{"compound": "CoNiAl₂", "space_group": "Pmm2, no. 25", "system": "-0.5% uniaxial strain parallel to [001]", "method": "DFT-PBE", "length of lattice vector a [Å]": 2.691, "unit cell dimension b [Å]": 3.669, "c lattice constant [Å]": 5.022, "density [g/cm^3]": 5.747, "mean distance to the closest neighbouring atom [Å]": 2.450, "minimum first-shell coordination distance d_min of Al [Å]": 2.436}
{"compound": "InAlO₃", "space_group": "R3c, no. 161", "system": "(0001) plane strained biaxially by +3%", "method": "SevenNet-l3i5 (machine-learned potential)", "average volume per atom [Å3/atom]": 11}
{"compound": "Cd₂TeS", "space_group": "Cm, no. 8", "method": "DFT-PBEsol", "computed direct band gap [eV]": 0.718}
{"compound": "anti-rutile Ti₂N", "system": "ε = +3% along [100], all other strain components zero", "method": "MACE-MPA-0 (machine-learned potential)", "minimum optical phonon frequency ω_min at the Γ point (imaginary modes negative) [cm^-1]": 90.32}
{"compound": "Ca4Cr6O13", "space_group": "I-43m", "method": "DFT-r2SCAN", "net magnetization [μB per atom]": 0.8}
{"compound": "2H-InAs", "method": "DFT-PBEsol", "arithmetic mean of the Voigt and Reuss shear moduli [GPa]": 25.57, "aggregate Young's modulus Y (VRH) [GPa]": 66.47, "C11 [GPa]": 92.32, "C12 [GPa]": 41.65, "C13 [GPa]": 30.61, "C33 [GPa]": 107.9, "lab value": "InAs (F-43m): shear modulus = 28 GPa, Young's modulus = 74 GPa"}
{"compound": "In2GaAlO6", "space_group": "R3", "method": "MACE-MPA-0 (machine-learned potential)", "remark": "without LO-TO splitting", "maximum zone-center phonon frequency (no LO-TO splitting) [cm^-1]": 628}
{"compound": "CuInW₂O₈", "space_group": "C2/c, no. 15", "system": "(100) plane strained biaxially by -2.4%", "method": "DFT-PBEsol", "harmonic mean of the directional hole effective masses [m_0]": 1.516, "strain-induced change in total energy [meV/atom]": 9.372, "avg. in-plane stress (+ = tension) [GPa]": -5.215}
{"compound": "WGeO₄", "space_group": "P2₁3, no. 198", "method": "DFT-PBE", "ΔEf [eV/atom]": -1.8}
{"compound": "LiAlSn₂O₆", "space_group": "R3, no. 146", "system": "(0001) plane strained biaxially by +2.4%", "method": "HSE06@PBE", "computed direct band gap [eV]": 3.922}
{"compound": "wurtzite AlAs", "space_group": "P63mc", "system": "+0.75% uniaxial strain along [1-100]", "method": "CHGNet 0.3.0 (machine-learned potential)", "average volume per atom [Å3/atom]": 24, "lab value": "unstrained AlAs (F-43m): volume = 22.67 Å³/atom (diffraction)"}
{"compound": "RbAlO₂", "space_group": "Fd3̄m, no. 227", "system": "(001) plane strained biaxially by +1.6%", "method": "HSE06@PBE", "computed direct band gap [eV]": 5.015}
{"compound": "rock-salt TaC", "method": "DFT-PBEsol", "average DOS within approximately ±0.2 eV of the Fermi level [states/eV per atom]": 0.310, "Fermi-surface average of vF [10⁵ m/s]": 9.728}
{"compound": "cubic SrTiO₃", "space_group": "Pm3̄m, no. 221", "system": "(001) plane strained biaxially by +2%", "method": "rigid-ion Morse (force field)", "strain-induced change in total energy [meV/atom]": 7.256, "avg. in-plane stress (+ = tension) [GPa]": 4.664}
{"compound": "CsAgO", "space_group": "I4/mmm, no. 139", "method": "PET-MAD-S 1.6 (machine-learned potential)", "average volume per atom [Å3/atom]": 27, "lab value": "volume = 26.96 Å³/atom (diffraction)"}
{"compound": "Sn₂GeSiO₈", "space_group": "Pmmm, no. 47", "system": "applied [010]–[100] shear of +4.5%", "method": "rigid-ion Morse (force field)", "strain-induced change in total energy [meV/atom]": 10.46, "stress in shear [GPa]": 7.155}